{"formula": "Rh3CoP4S4", "sg": "R3", "xc": "DFT-PBEsol", "average volume per atom [Å^3/atom]": 14.3}
{"formula": "pentaniobium trisilicide", "sg": "I4/mcm", "xc": "DFT-PBEsol", "average volume per atom [Å^3/atom]": 15.8, "experimental value": "volume = 15.91 Å³/atom (diffraction)"}
{"formula": "InMn2Ti", "sg": "P4/mmm", "xc": "MACE-MPA-0 (machine-learned potential)", "average volume per atom [Å^3/atom]": 15.6}
{"formula": "sodium tellurate", "sg": "Cmcm", "xc": "DFT-PBEsol", "average volume per atom [Å^3/atom]": 15.5, "experimental value": "Na2TeO4 (Pbcn): volume = 13.22 Å³/atom (diffraction)"}
{"formula": "Sn4S4SeTe3", "sg": "P3m1", "xc": "rev-vdW-DF2", "average volume per atom [Å^3/atom]": 26.7}
{"formula": "AlTlSrSe4", "sg": "P4/nbm", "xc": "DFT-PBEsol", "average volume per atom [Å^3/atom]": 28.5}
{"formula": "HgTa3N", "sg": "Cmcm", "xc": "DFT-r2SCAN", "average volume per atom [Å^3/atom]": 15.6}
{"formula": "ScLiSe2", "sg": "P3m1", "xc": "DFT-PBEsol", "average volume per atom [Å^3/atom]": 21.9}
{"formula": "SrPdTl", "sg": "P-62m", "xc": "PET-OMat-S (machine-learned potential)", "average volume per atom [Å^3/atom]": 26.3}
{"formula": "Ca2TeSO8", "sg": "P-4m2", "xc": "DFT-PBEsol", "average volume per atom [Å^3/atom]": 28.8}
{"formula": "ScCaSb2", "sg": "I4/mmm", "case": "biaxially strained by +3.6% in the (001) plane", "xc": "DFT-HSE06", "average volume per atom [Å^3/atom]": 30.0}
{"formula": "WNi5Al4", "sg": "P4/mmm", "case": "+3% biaxial strain in the (001) plane", "xc": "DFT-r2SCAN", "average volume per atom [Å^3/atom]": 12.2}